DFT results

MACE-MPA-0 (machine-learned potential) predicts that Pt6Mn5Al in C2/m (remark: not the ground state) has a lowest optical phonon at the zone centre (negative if imaginary) of 52.67 cm⁻¹.
r2SCAN meta-GGA gives TiZr3S4Se4 in P3m1 a calculated smallest direct gap of 0.923 eV.
Experimentally, MgTiO3 (R-3) has a volume of 10.26 Å³/atom (diffraction). r2SCAN meta-GGA gives orthorhombic perovskite MgTiO3 in Pnma a volume of 9.8 Å³ per atom.
r2SCAN meta-GGA predicts that EuCu4P3 in P4/mmm has a bulk modulus of 111 GPa.
r2SCAN meta-GGA predicts that CrWB$_{8}$ (chromium tungsten boride) in Pmn2$_{1}$, no. 31 (P = 4 GPa) has a volume of 7.9 Å³ per atom.
As measured, unstrained SiC (19H, P3m1) has a = 3.08, c = 47.85 Å. As measured, unstrained SiC (6H, P63mc) has a density of 3.21 g/cm³. r2SCAN meta-GGA predicts that 21H-SiC in P3m1, no. 156 ((0001) in-plane biaxial strain of -1.5%) has a lattice constant a of 3.033 Å, a lattice constant c of 53.01 Å, a density of 3.312 g/cm³, a mean distance to the nearest neighbour of 1.864 Å, a shortest distance from C to its first shell of neighbours of 1.863 Å and a longest distance from C to its first shell of neighbours of 1.889 Å.
r2SCAN meta-GGA gives Ni$_{4}$Cu$_{3}$Zn intermetallic in I4/mmm, no. 139 (-2.4% biaxial strain in (100), no Poisson relaxation) a mean distance to the nearest neighbour of 2.370 Å, a shortest distance from Ni to its first shell of neighbours of 2.362 Å and a longest distance from Ni to its first shell of neighbours of 2.419 Å.
r2SCAN meta-GGA predicts that WNi$_{2}$ intermetallic in Cmcm, no. 63 ((001) in-plane biaxial strain of -2%) has a lattice constant a of 2.552 Å, a lattice constant b of 13.16 Å, a lattice constant c of 4.227 Å, a density of 14.09 g/cm³, a mean distance to the nearest neighbour of 2.523 Å and a shortest distance from W to its first shell of neighbours of 2.526 Å.
Measurements on Sr2CoWO6 (P21/c) find a volume of 12.39 Å³/atom (diffraction). PET-OMat-S (machine-learned potential) gives Sr2CoWO6 in Fm-3m a volume of 12.9 Å³ per atom.
BEEF-vdW gives TiVB2 in Pmc21 (at 15 GPa) a volume of 9.3 Å³ per atom.
HSE06 hybrid DFT predicts that In$_{5}$AlP$_{3}$Sb$_{3}$ in Amm2, no. 38 has a calculated band gap of 0.00 eV.
r2SCAN meta-GGA predicts that C$_{18}$H$_{8}$N$_{4}$O$_{2}$ in C2/m, no. 12 (P = 1.5 GPa) (remark: doubtful) has a mean electron mass of 1.31 electron masses.
HSE12 gives TiNi$_{5}$Cu$_{2}$ intermetallic in I4/mmm, no. 139 a calculated band gap of 0.00 eV.
GGA-PBEsol gives TiVF$_{6}$ (titanium vanadium fluoride) in I4/mmm, no. 139 (remark: doubtful) a hole mass (harmonic mean over directions) of 7.827 m_e.
r2SCAN+rVV10 gives GaAl$_{3}$N$_{3}$Sb in P3m1, no. 156 a density of states within about 0.2 eV of the Fermi level of 0.127 states/eV per atom.
In the lab, unstrained Al2SiO5 (kyanite, P-1) shows a band gap of 9.4 eV (300 K, normal-incidence specular reflectance). evGW0@r2SCAN gives kyanite (Al$_{2}$SiO$_{5}$) (uniaxially strained by -1.5% along [010]) a calculated band gap of 9.16 eV.
rMS-RPBEl predicts that NiAgPd$_{2}$In$_{2}$ intermetallic in P3m1, no. 156 (keeping the NiAgCu$_{2}$In$_{2}$ lattice) has a density of states within about 0.2 eV of the Fermi level of 0.429 states/eV per atom.
r2SCAN+rVV10 gives Cs$_{2}$H$_{2}$Te in C2/c, no. 15 a calculated band gap of 3.03 eV.
PET-OMat-S (machine-learned potential) predicts that Ta$_{4}$Pd$_{4}$AgAu$_{3}$ intermetallic in C2, no. 5 has a volume of 16.5 Å³ per atom.
BLYP predicts that VRu$_{2}$Ga intermetallic in P4$_{2}$/mmc, no. 131 (remark: doubtful: it includes the strain energy of another functional's geometry) has an energy of formation of -0.29 eV per atom.
PBEsol+DMFT predicts that W$_{2}$MoSe$_{6}$ (tungsten molybdenum selenide) in P$\bar{6}$m2, no. 187 ((0001) in-plane biaxial strain of -1.5%) has a largest lasting moment of a d shell in the paramagnet of 0.000 μB and a largest instantaneous moment of a d shell of 1.743 μB.
DFT-LDA predicts that C12H10As2Te2 in P1 (remark: doubtful: it includes the strain energy of another functional's geometry) has an energy of formation of 0.25 eV per atom.
r2SCAN meta-GGA gives Co$_{2}$Ir intermetallic in I4/mcm, no. 140 a net moment of 1.50 μB per atom.
As measured, Sr2TiO4 (I4/mmm) has a = 3.88, c = 12.6 Å (K2NiF4 type, X-ray diffraction) and a density of 4.7 g/cm³. HSE06 hybrid DFT gives K2NiF4-type Sr$_{2}$TiO$_{4}$ a lattice constant a of 3.885 Å, a lattice constant c of 12.57 Å, a density of 5.026 g/cm³, a mean distance to the nearest neighbour of 2.106 Å, a shortest distance from Ti to its first shell of neighbours of 1.942 Å and a longest distance from Ti to its first shell of neighbours of 1.976 Å.
LAK predicts that RaCaScSbO6 in F-43m (remark: doubtful) has a mean electron mass of 0.58 electron masses.
GGA-PBEsol predicts that SrIn$_{2}$SnO$_{6}$ (strontium indium tin oxide) in R$\bar{3}$, no. 148 ((0001) in-plane biaxial strain of +1%) has a calculated smallest direct gap of 2.301 eV.
BLYP gives BaZrAs$_{2}$ (barium zirconium arsenide) in P6$_{3}$/mmc, no. 194 a density of states within about 0.2 eV of the Fermi level of 0.181 states/eV per atom.
When CuO (tenorite, C2/c) is measured, the refractive index is 2.63 (at 589 nm, single value given for biaxial crystal). r2SCAN meta-GGA predicts that CuO in R3m has a reflectance at 589 nm of 39.89 %, a refractive index at 589 nm of 1.069, an extinction coefficient at 589 nm of 1.683, a refractive index at 193 nm of 1.544 and an extinction coefficient at 193 nm of 0.456.
SevenNet-0 (machine-learned potential) predicts that AlCo5Ni4 in P3m1 has a volume of 11.3 Å³ per atom.
PET-OMat-S (machine-learned potential) gives NpCo$_{2}$ intermetallic in R$\bar{3}$m, no. 166 (remark: doubtful) a shear modulus (Hill average) of 40.67 GPa, a Young's modulus (Hill average) of 110.5 GPa, an elastic constant C11 of 188.2 GPa, an elastic constant C12 of 104.5 GPa, an elastic constant C13 of 99.47 GPa and an elastic constant C33 of 191.8 GPa.
HSE06 hybrid DFT gives Hf2Ni4ZnGa in P-3m1 (+1.6% uniaxial strain along [1-100]) a density of states within about 0.2 eV of the Fermi level of 0.485 states/eV per atom.
PET-OMat-S (machine-learned potential) predicts that LaYNi$_{4}$Si$_{4}$ (lanthanum yttrium nickel silicide) in Cmmm, no. 65 has a shear modulus (Hill average) of 64.44 GPa, a Young's modulus (Hill average) of 165.2 GPa, a Poisson's ratio (Hill average) of 0.282, a longitudinal speed of sound in a polycrystal of 5.896 km/s, a transverse speed of sound in a polycrystal of 3.250 km/s and an elastic Debye temperature of 431.1 K.